Computed values

When Ga2Al2Sc3N7 (space group R3m, rhombohedral) is calculated with MACE-MPA-0 (machine-learned potential), the V/N is 10.1 Å³/atom.
We ran HSE06+D3 on C6H4F8N2O6 (space group P-1) (-1.5% uniaxial strain along [100]) and found that its V/N is 10.6 Å³/atom. Experiment gives unstrained C6H4F8N2O6 (P-1) a volume of 11.69 Å³/atom (293 K, diffraction).
When InAuCo (space group Imma, orthorhombic) is calculated with PET-OMat-S (machine-learned potential), the V/N is 18.8 Å³/atom.
When Cu3CoTa4Nb4Ti4 (space group P-43m, cubic) is calculated with r2SCAN, the V/N is 16.0 Å³/atom.
When orthorhombic MgSiN2 (space group Pna21, orthorhombic) (6 GPa) is calculated with PBEsol, the V/N is 10.3 Å³/atom.
We ran Stillinger-Weber (force field) on Zn5Hg2S4Se3 (space group R3m, rhombohedral) and found that its V/N is 22.5 Å³/atom.
We ran SevenNet-0 (machine-learned potential) on Ru2LaGeSi (space group I4mm, tetragonal) and found that its V/N is 18.6 Å³/atom.
When GaNi3Co4 (space group I4/mmm, tetragonal) ((001) in-plane biaxial strain of -0.5%) is calculated with PBEsol, the V/N is 10.6 Å³/atom.
When Ba2In7Sn (space group P-4m2) (-0.5% uniaxial strain along [110]) is calculated with PBEsol, the V/N is 29.5 Å³/atom.
When AuAgCs6Se2 (space group P-6m2, hexagonal) is calculated with SCAN, the V/N is 56.1 Å³/atom.
We ran r2SCAN+rVV10 on MgCd3S2Te2 (space group R3m, rhombohedral) and found that its V/N is 29.1 Å³/atom.
We ran PBEsol on Ni2In3 (space group P-3m1) and found that its V/N is 17.3 Å³/atom. When Ni2In3 (P-3m1) is measured, the volume is 17.65 Å³/atom (diffraction).